| Crystal | Space group | observed | Theory | Result |
|---|---|---|---|---|
| LiSrBO3 | P21/c, No. 14 | a = 6.476, b = 6.684 Å (diffraction, on the paper's own axes) | AM05 | unit-cell parameter a 6.593 Å; b lattice parameter 6.642 Å; c-axis length 7.809 Å; interaxial angle β 123.87 ° |
| Heusler Ni2NbAl | - | - | BEEF-vdW, with its ensemble's spread | E_form -0.4 eV/atom |
| infinite-layer LaNiO2 | - | - | LDA | elastic stiffness c33 273 GPa; elastic stiffness c44 60.8 GPa; elastic stiffness c66 87.7 GPa |
| CaMgSi | Pnma | - | revPBE+D3 | E_form -0.5 eV/atom |
| CaCu5-type LaNi5 | - | - | MS2 | μ_spin(Ni) 0.52 Bohr magnetons |
| delta′-LiAl3 | - | - | PBEsol | elastic stiffness c33 136 GPa; elastic stiffness c44 41.8 GPa; elastic stiffness c66 41.8 GPa |
| zinc blende BP | - | shear modulus 157 GPa (polycrystal, derived from nanoindentation modulus and X-ray bulk modulus), Young's modulus 362 GPa (polycrystal, nanoindentation), Poisson's ratio 0.19, C11 315 GPa (293 K), C12 83 GPa (single crystal, picosecond interferometry at room temperature) | LAK | effective isotropic shear modulus μ 181 GPa; E (polycrystalline average) 399 GPa; Poisson's ratio of a randomly oriented polycrystal 0.101; elastic stiffness c11 369 GPa; elastic stiffness c12 65.5 GPa; elastic stiffness c13 65.5 GPa |
| ICl | P21/c, No. 14 | formation enthalpy -0.183 eV/atom (α, 298 K) | vdW-DF-cx | E_form -0.2 eV/atom |
| Zr2SnC MAX phase | P63/mmc | - | optB86b-vdW | volume 18 Å^3/atom |
| FeSO4 | Pnma | a = 8.704, b = 6.801, c = 4.787 Å (293 K, diffraction, on the paper's own axes) | r²SCAN+rVV10 | unit-cell parameter a 8.704 Å; b lattice parameter 6.721 Å; c-axis length 4.762 Å |
| K2Mg(CO3)2 | R-3m, No. 166 | - | r²SCAN0 | volume 12 Å^3/atom |
| cubic AlP | - | static permittivity 9.6 (cubic) | r²SCAN0 | total (electronic + ionic) dielectric constant 9 |